Ti3Fe2Pt (P4/mmm); DFT-r2SCAN; average volume per atom: 13.6 Å³ per atom
BaZnPbGa2 (Imm2); rMS-RPBEl; computed band-gap energy: 0.00 eV
Ta2Nb4As3P3 (#8); DFT-PBEsol; heat of formation: -0.88 eV per atom
Rb3K2LiSb2 (#166); PET-OMat-S+D3(BJ) (machine-learned potential); heat of formation: -0.44 eV per atom
Ga2Al4P3Sb3 (#115), -3.6% biaxial strain in the (001) plane; DFT-r2SCAN; average volume per atom: 23.5 Å³ per atom
TiMoTaO6 (#163), -1.5% uniaxial strain along [11-20]; DFT-HSE06; net spin moment: 0.33 μB per atom
TaWS5 (#15); DFT (LDA); DOS near E_F (about ±0.4 eV): 0.552 states/eV per atom
CuBr2 (copper dibromide) (#205); DFT-PBEsol; theoretical density: 5.958 g/cm³; average distance from each atom to its closest neighbor: 2.572 Å; lattice parameter along the a axis: 6.291 Å; average distance from the Cu site to its 6 nearest neighbors: 2.572 Å [expt.: CuBr2 (C2/m): density 4.71 g/cm³ (293 K)]
Ti4N5 (#12); DFT-HSE06; computed band-gap energy: 0.00 eV
SmIr3B (#221), -1.5% biaxial strain in the (001) plane; DFT-PBEsol; DOS near E_F (about ±0.2 eV): 1.999 states/eV per atom; spin polarization near E_F: 74.92 %; highest spin magnetic moment among all atomic sites: 5.125 Bohr magnetons; strain energy per atom: 10.33 meV per atom; mean biaxial stress (tension positive): -7.598 GPa
Ba2SnTiO6 (#225); GW (G₀W₀@PBE); computed direct band gap: 4.880 eV
As2S7 (#2); PET-OMAD-S+D3(BJ) (machine-learned potential); G_H: 14.49 GPa; aggregate Young's modulus Y (VRH): 36.48 GPa; Poisson's ratio ν_H in the Hill approximation: 0.259
Sc2Pt8P (#123); OFR2; DOS near E_F (about ±0.4 eV): 0.386 states/eV per atom
normal spinel magnesium aluminium oxide, -0.75% uniaxial strain along [111]; DFT-HSE06; average volume per atom: 9.4 Å³ per atom [expt.: unstrained MgAl2O4 (Fd-3m): volume 9.87 Å³/atom (diffraction)]
LaZnSi2 (P21/m); DFT-PBEsol; Si-site bond distance averaged over the first neighbor shell: 2.446 Å
Ir7Al (#139); SevenNet-l3i5 (machine-learned potential); heat of formation: -0.23 eV per atom
Sc2InGaN4 (#38); DFT-HSE06; computed band-gap energy: 2.63 eV
ZrTiV3Ir (R3m); DFT-HSE06; computed band-gap energy: 0.00 eV
Ti4CuAl5 (#123); DFT-HSE06 (remark: doubtful: it includes the strain energy of another functional's geometry); heat of formation: -0.43 eV per atom
BaMgAg2V2O8 (#147); PBE0; computed band-gap energy: 5.10 eV
PbMg2ZnSe4 (#6), on the lattice of PbCd2ZnSe4; TASK; computed band-gap energy: 2.46 eV
AgPd2Sn4 (#166), on the lattice of AgCu2Sn4; DFT-r2SCAN; average distance from each atom to its closest neighbor: 2.719 Å; average distance from the Pd site to its 8 nearest neighbors: 2.740 Å
CaZn7O8 (#156); r2SCAN+rVV10; computed band-gap energy: 1.47 eV
Mg2HgBeTe4 (#156); DFT-PBEsol; heat of formation: -0.45 eV per atom